Ni2ZnO4 (I41/a) (lattice parameters set to Cu2ZnO4 values) was studied in DFT (PBEsol), where its net moment equals 0.3 μB/atom.
Within HSEsol, CaFe2S4 (I41/amd) (P = 6 GPa) is found to have a net moment of 0.0 μB/atom.
Mn3PO7 (R3m) was studied in hybrid DFT (HSE06), where its net moment equals 1.1 μB/atom.
Within DFT (r2SCAN), NiCu2Be (P4/mmm) (lattice parameters set to NiCu2Zn values) is found to have a net moment of 0.0 μB/atom.
Cs2Cr2Al2O7 (Imm2) was studied in DFT (r2SCAN), where its net moment equals 0.3 μB/atom.
Within DFT (PBE), PtFe5 (Cmmm) is found to have a net moment of 2.3 μB/atom.
Within DFT (PBE), CrNbO4 (Cmmm) is found to have a net moment of 0.5 μB/atom.
Within PBE+U, Mn2GeO5 (Cmc21) is found to have a net moment of 1.0 μB/atom.
BaMoS3 (P63/mmc) (under biaxial strain of -0.8% in the (11-20) plane) was studied in DFT (PBEsol), where its net moment equals 0.3 μB/atom.
TiFe3O6 (R3) was studied in PW91, where its net moment equals 1.0 μB/atom.
Ca2ZrMnBi4 (P-4m2) was studied in DFT (PBEsol), where its net moment equals 0.4 μB/atom.
Within DFT (r2SCAN), BaMn2Sb2 (I4/mmm) (remark: not the ground state) is found to have a net moment of 1.7 μB/atom.
Within DFT (r2SCAN), WFe2Al (Fm-3m) (remark: not the ground state) is found to have a net moment of 0.2 μB/atom.
In the lab, Mn3O4 (spinel, I41/amd) shows a saturation moment per atom of 0.2643 μB (single crystal, magnetometry). cubic Mn3O4 was studied in DFT (PBE), where its net moment equals 0.4 μB/atom.
Within DFT (PBE), an atomically thin sheet of CoNiO4 (-1% uniaxial strain along the shortest lattice vector) is found to have a net moment of 0.2 μB/atom.
CaV2F10 (C2) was studied in PBE+U, where its net moment equals 0.0 μB/atom.
Within DFT (PBE), a sheet of VSeTe (+1% biaxial strain in its plane) is found to have a net moment of 0.3 μB/atom.
CdMnS2 (C2/m) was studied in DFT (PBE), where its net moment equals 0.0 μB/atom.
KMgNiO6I (P312) (under biaxial strain of +3.6% in the (0001) plane, other dimensions fixed) was studied in DFT (r2SCAN), where its net moment equals 0.2 μB/atom.
MnFeNi2P2 (Pmn21) was studied in DFT (PBE), where its net moment equals 0.5 μB/atom.
Experimentally, Ni2MnGa (Fm-3m) has a saturation moment per atom of 1.05 μB. Within DFT (PBE), L21 Ni2MnGa is found to have a net moment of 1.0 μB/atom.
Within DFT (PBE), FeCo2Ni (P4/mmm) is found to have a net moment of 1.6 μB/atom.
In experiments on unstrained MnCoNiGe (alloy, Fm-3m), the saturation moment per atom is 1.025 μB (5 K, magnetisation isotherm to 50 kOe). Within revPBE, MnCoNiGe (F-43m) (lattice parameters set to MnRhNiGe values) is found to have a net moment of 1.3 μB/atom.
As measured, unstrained Fe0.5Ni0.5 (alloy, Fm-3m) has a saturation moment per atom of 1.69 μB (experimental value quoted from Swartzendruber et al.). Within DFT (r2SCAN), L10 NiFe (P4/mmm) (+1.5% [001] uniaxial strain, lateral dimensions fixed) is found to have a net moment of 1.8 μB/atom.
LuV4Ag3O12 (C2/m) was studied in PBE+U, where its net moment equals 0.0 μB/atom.
TiCoPtAl (Pmmm) was studied in DFT (PBE), where its net moment equals 0.2 μB/atom.
Within DFT (PBEsol), rutile MoO2 is found to have a net moment of 0.6 μB/atom.
β-Cu2P2O7 (C2/m) was studied in hybrid DFT (HSE06), where its net moment equals 0.2 μB/atom.
Within PBE+D3(BJ), VI2 (P-3m1) is found to have a net moment of 1.0 μB/atom.
Mn3Cu3ZnAl5 (P4mm) was studied in SCAN, where its net moment equals 0.7 μB/atom.
Mn2Ni4ZnSi (R-3m) was studied in DFT (PBEsol), where its net moment equals 1.0 μB/atom.
Cu4V3MnO8 (R-3m) was studied in PBE+U, where its net moment equals 0.1 μB/atom.